DFT results

## FrRbMnF5 in Pmmm, Ge substituting for Mn, 1 in 4
r²SCAN results
remark: doubtful: the cell isn't fully relaxed
substitution energy: 1.5 eV

## Ir2LaScTi in #119, Sc-site Zr (Zr_{Sc}), 1 in every 5 substituted
AM05 results
remark: doubtful: it includes the strain energy of another functional's geometry
substitution energy: 0.1 eV

## F3Pb, film with its surfaces parallel to the (001) planes, thickness ≈ 9 Å
LDA results
ionization potential: 8.6 eV

## Pt5Al in C2/m, (100) surface, 5.7 Å film
HSE results
work function: 5.4 eV

## Zr3RhNiAuZn3 in P3, neutral Au-on-Zr antisite, 27-atom cell
r²SCAN results
density of states within about 0.4 eV of the Fermi level: 0.591 states/eV per atom

## TlCrO2Cl2 in Pmm2, sheet, 2 layers
vdW-DF2 results
largest spin moment on one atom: 2.767 μB

## Ba2O6ScTa in #123, neutral O self-interstitial (O_{i}), simulation box of 40 atoms
HISS results
theoretical widest gap near the Fermi level: 5.128 eV
theoretical gap between filled and empty levels: 5.128 eV
expt.: undoped Ba2O6ScTa (Fm-3m): band gap = 4.66 eV (powder, diffuse reflectance)

## C9Ru2Ta16 in #160, distant pair
r²SCAN results
lattice constant a: 9.303 Å
lattice constant c: 14.62 Å
shortest distance between the two Ru atoms: 4.921 Å

## stannite-type CdCu2Se4Sn, Se-site O (O_{Se}), 1 in every 16 substituted
LDA results
theoretical gap between filled and empty levels: 0.000 eV

## GeN2Zr3 in #194, Zr-site Hf (Hf_{Zr}) (3-fold site), 1 in every 18 substituted
HSE12s results
density of states within about 0.4 eV of the Fermi level: 0.289 states/eV per atom

## Al3As4In in #156, (11-20) slab, 4.1 Å thick film
HSE results
theoretical band gap: 2.7 eV

## AuIn2La3Mg3 in #157, neutral In vacancy (V_{In}), simulation box of 27 atoms
TM results
density of states within about 0.4 eV of the Fermi level: 0.853 states/eV per atom

## Hf2Sb3Zr3 in #193, Hf-site Ti (Ti_{Hf}), 1 in every 8 substituted
GGA-PBEsol results
substitution energy: -0.2 eV

## O5Ta2 in #59, O-site Ge (Ge_{O}) (site 1 of 3), 10% Ge substitution
WC results
remark: doubtful
net spin moment of the cell: 0.003 μB

## Mo2Zn in #164, (10-10) slab, 19.1 Å thick film
HSE results
work function: 3.8 eV

## Hf4SSe5Te2 in P3m1, neutral Te-on-Se antisite (site 2 of 5), 36-atom cell, from the pure elements
PET-MAD-S 1.6 (machine-learned potential) results
remark: doubtful: it includes the strain energy of another functional's geometry
formation energy: 0.9 eV